First-principles data

* tetragonal Ce2Co2SiGeH2 (P4mm, No. 99), m/n superlattice, m = 1, n = 1: SOGGA11 mean atomic volume 14 Å³/atom
* AgGa3AsPSe2 (Pmm2), 3 + 3 superlattice: hybrid DFT (HSE06) average bond length from P to its 4 closest atoms 2.380 Å
* cubic HfCo4Zn (F-43m, No. 216): PBEsol+DMFT largest lasting magnetic moment of any d shell in the paramagnetic regime 0.392 μB, maximum equal-time d-shell moment 1.462 μB, quasiparticle mass renormalization 1.671
* tetragonal ordered Cd0.5Hg0.5Te (P4/mmm, No. 123), m/n superlattice, m = 1, n = 1: DFT (PBEsol) density of states within about 0.4 eV of the Fermi energy 0.456 states/eV per atom
* RhNi3 (I4/mmm): DFT (r2SCAN) magnetic moment per atom 0.8 μB per atom
* Ta4Al3Si3 (P2/m), 1 + 1 superlattice: DFT (PBEsol) mean atomic volume 15 Å³/atom
* ZrCuSiAs-type LaZnAsO: DD-r2SCANH computed band gap E_g 1.4 eV [measured: band gap 1.5 eV (tetragonal ZrCuSiAs-type, quoted from earlier work)]
* monoclinic ordered Zr0.5Ti0.5Ge2 (P2/c, No. 13), m/n superlattice, m = 2, n = 2: DFT (r2SCAN) density 7.005 g cm⁻³, average nearest-neighbour interatomic distance 2.649 Å, lattice constant a 6.286 Å, cell parameter along the b axis 5.153 Å, lattice constant c 6.289 Å, cell angle beta (conventional cell) 91.01 degrees
* In4P2AsSb (I-4): DFT-LDA (remark: doubtful: it includes the strain energy of another functional's geometry) E_form -0.2 eV atom⁻¹
* Fe6AlCd (Pm-3), 1 + 1 superlattice: optPBE-vdW mean atomic volume 13 Å³/atom
* orthorhombic Mn2CoNi (Cmmm, No. 65): rev-vdW-DF2 density of states within about 0.4 eV of the Fermi energy 1.450 states/eV per atom, spin polarization near the Fermi level 24.95 %, maximum local spin moment 1.017 μB
* tetragonal LiIn2AsS2 (I-4m2, No. 119): DFT-LDA mean atomic volume 24 Å³/atom
* orthorhombic Cd2MgSe2Te (Imm2, No. 44): hybrid DFT (HSE06) computed band gap E_g 1.8 eV
* tetragonal Ba4PbP (P4/mmm, No. 123): HSEsol density of states within about 0.4 eV of the Fermi energy 0.435 states/eV per atom
* Ir4GaSn2Pb (P-6m2), 1 + 1 superlattice: PET-OMat-S (machine-learned potential) modulus of rigidity (Hill average) 48.49 GPa, modulus of elasticity (Hill average) 131.0 GPa, C11 174.6 GPa, C12 126.2 GPa, C13 114.5 GPa, C33 271.4 GPa
* tetragonal ZrNi2Ge2 (I4/mmm, No. 139): DFT (r2SCAN) mean atomic volume 15 Å³/atom
* trigonal Ni2Au (P-3m1, No. 164): DFT (PBEsol) density of states within about 0.4 eV of the Fermi energy 1.359 states/eV per atom, spin polarization near the Fermi level -62.64 %, maximum local spin moment 0.600 μB
* monoclinic Zn2Cd2S2SeTe (C2, No. 5), m/n superlattice, m = 1, n = 1: hybrid DFT (HSE06) average bond length from Zn to its 4 closest atoms 2.478 Å, average bond length from Cd to its 4 closest atoms 2.636 Å
* silicon disulfide, sheet: HSE06+BSE binding energy of the lowest zero-momentum exciton 0.879 eV, E_opt (first bright exciton) 2.395 eV
* orthorhombic Zr2Ti2IrCu (Pmm2, No. 25), m/n superlattice, m = 2, n = 2: DFT-LDA (remark: doubtful: it includes the strain energy of another functional's geometry) E_form -0.3 eV atom⁻¹
* Fe4PtNi (P6/mmm): DFT (r2SCAN) magnetic moment per atom 2.0 μB per atom
* rhombohedral Pt2CoNi2Al3 (R3m, No. 160): MACE-MPA-0 (machine-learned potential) C11 276.3 GPa, C12 160.0 GPa, C13 123.0 GPa, C33 294.3 GPa, C44 22.59 GPa, largest normal-mode wavenumber at the simulation cell's Brillouin-zone center 307.6 cm-1
* HfZrTiAlN (Amm2), 1 + 1 superlattice: PBEsol+DMFT largest lasting magnetic moment of any d shell in the paramagnetic regime 0.097 μB, maximum equal-time d-shell moment 1.579 μB, quasiparticle mass renormalization 1.083
* tetragonal LuScSe4 (P4mm, No. 99), m/n superlattice, m = 1, n = 1: PET-OMat-S (machine-learned potential) mean atomic volume 21 Å³/atom
* Fe3C (P6322): PBEsol+DMFT largest lasting magnetic moment of any d shell in the paramagnetic regime 1.101 μB, maximum equal-time d-shell moment 2.050 μB, quasiparticle mass renormalization 2.581
* tetragonal Ba2MgZnN (P4/mmm, No. 123): DFT (PBEsol) mean atomic volume 26 Å³/atom
* orthorhombic YPtSi2 (Cmcm, No. 63): vdW-DF-cx (remark: doubtful: it includes the strain energy of another functional's geometry) E_form -1.0 eV atom⁻¹
* tetragonal SrLi2O2 (I41/amd, No. 141): DFT (r2SCAN) electron effective mass 0.47 m0
* monoclinic ZnRuPt3 (P2/m, No. 10), m/n superlattice, m = 1, n = 1: MS1 density of states within about 0.4 eV of the Fermi energy 0.996 states/eV per atom
* CaSb2O4 (C2/m): hybrid DFT (HSE06) computed band gap E_g 3.2 eV
* orthorhombic Sc3GeS2 (Immm, No. 71): SevenNet-0 (machine-learned potential) modulus of rigidity (Hill average) 29.42 GPa, modulus of elasticity (Hill average) 79.08 GPa, Hill-averaged Poisson ratio 0.344, polycrystalline longitudinal sound velocity 5.585 km s⁻¹, polycrystalline transverse sound velocity 2.724 km s⁻¹, Θ_D (elastic) 341.7 K
* K2Na2PoTe (P4/nmm), 2 + 2 superlattice: PET-MAD-S 1.6 (machine-learned potential) bulk modulus B_0 17 GPa